triclinic CoFe<sub>7</sub>Mo<sub>12</sub>O<sub>48</sub> (P1, no. 1)
functional: r2SCAN+U
bulk modulus B: 22 GPa

triclinic strontium metagermanate (P-1, no. 2)
functional: r2SCAN+U ΔSCF, scaled to measurement
estimated E<sub>abs</sub> (Ce³⁺, lowest 4f→5d): 3.62 eV

cubic ScHfOs<sub>2</sub>(211) surface (Fm-3m, no. 225)
functional: DFT (r2SCAN)
surface energy σ: 2.80 J/m^2

α-thorium disilicide
functional: DFT (r2SCAN)
atomic volume: 20.5 Å³/atom
measured: volume = 20.35 Å³/atom (diffraction)

YZnPO (R-3m)
functional: DFT (r2SCAN)
bulk modulus B: 108 GPa

monoclinic ZrWTeO<sub>8</sub> (C2, no. 5), point defect K<sub>i</sub>
functional: r2SCAN, against HSE06's band edges
donor ionization energy ΔE<sub>D</sub> from the conduction band edge: 1.06 eV
acceptor level above the VBM: 3.27 eV
depth ΔE of the deepest defect level from the closer of E<sub>c</sub> and E<sub>v</sub>: 1.06 eV

orthorhombic CsPt<sub>2</sub>Ge<sub>2</sub> (Imma, no. 74)
functional: DFT (r2SCAN)
G-modulus: 21 GPa
E: 53 GPa

rhombohedral Ni<sub>2</sub>ZnGe<sub>3</sub>(01-12) surface (R3m, no. 160), NSP calculation
functional: DFT (r2SCAN)
surface energy σ: 1.01 J/m^2

trigonal Mg<sub>4</sub>Cu<sub>3</sub>Si<sub>2</sub>(0001) surface (P312, no. 149)
functional: DFT (r2SCAN)
surface energy σ: 0.66 J/m^2

α-molybdic anhydride (Pnma, no. 62)
functional: hybrid DFT (HSE06)
theoretical direct band gap: 4.24 eV
measured: MoO3 (orthorhombic alpha-MoO3, Pnma): smallest direct gap = 3.2 eV (nanostructure, diffuse reflectance spectroscopy)

La2(CN2)3 (C2/m)
functional: hybrid DFT (HSE06)
theoretical direct band gap: 3.83 eV

L21 Co<sub>2</sub>MnSn
functional: DFT (r2SCAN)
theoretical bandgap energy: 0.00 eV